Calculated properties

PbMgSe2 (space group R3m) by DFT (LDA) => volume per atom 28 A^3/atom
Ba2PbZr3O9 (space group P4/mmm) by SevenNet-0 (machine-learned potential) => formation energy per atom -3.0 eV atom⁻¹
Nb4C2PS (space group P-6m2), -2.4% isotropic strain within the (0001) plane by DFT-PBE => volume per atom 13 A^3/atom
Pt7NiGe2Si6 (space group Pm) by SevenNet-0 (machine-learned potential) => formation energy per atom -0.6 eV atom⁻¹
YSc2Al2N5 (space group R3m), -0.75% isotropic strain within the (10-10) plane by DFT-PBE => strain energy 1.693 meV/atom, mean in-plane normal stress in the tension-positive convention -3.210 GPa
BaSnN3 (space group Pm-3m), pressure: 6 GPa by DFT-r2SCAN => frequency of the lowest Γ-point optical mode (negative values denote imaginary frequencies) 134.3 cm^-1
Ti3TaSi4 (space group Pmmm), -1.2% uniaxial strain along [001] by optB88-vdW => average DOS within approximately ±0.2 eV of the Fermi level 0.573 states/eV per atom
HfWN2 (space group P-6m2) by SevenNet-0 (machine-learned potential) => C44 52.27 GPa, isotropic Poisson ratio (VRH) 0.382, polycrystalline longitudinal sound velocity 4.945 km s⁻¹, polycrystalline transverse sound velocity 2.161 km s⁻¹, Debye temperature (elastic) 333.5 K
LaAgO3 (space group Pm-3m) by DFT (LDA) => average DOS within approximately ±0.2 eV of the Fermi level 0.173 states/eV per atom
In2Ga2SSe3 (space group P3m1), +2% biaxial strain in (0001), no Poisson relaxation by PBE+D3(BJ) => CBM effective mass 0.10 m₀
NiSi2 (space group Fm-3m), ε_[001] = -1.5%, uniaxial by RPBE => volume per atom 14 A^3/atom [experiment: unstrained NiSi2 (Fm-3m): volume 13.17 Å³/atom (diffraction)]
simple cubic Sn by GFN1-xTB (tight binding) => C11 269.0 GPa, C12 1.49 GPa, C44 -0.67 GPa
FeNbO4 (space group Cmmm), +2% isotropic strain within the (001) plane by DFT-PBEsol (remark: not the ground state; doubtful) => average DOS within approximately ±0.2 eV of the Fermi level 0.176 states/eV per atom, near-E_F spin polarization -31.01 %
MoReTe4 (space group P-6m2), at 3 GPa by rVV10 => relative volume change -6.533 %
InGa3S4 (space group P3m1) by PBE+D3(BJ) => C13 11.98 GPa, C33 37.19 GPa, C44 10.70 GPa, isotropic Poisson ratio (VRH) 0.249
ZrSi2O6 (space group C222), ε_[010] = -3%, uniaxial by PET-OMat-S (machine-learned potential) => volume per atom 17 A^3/atom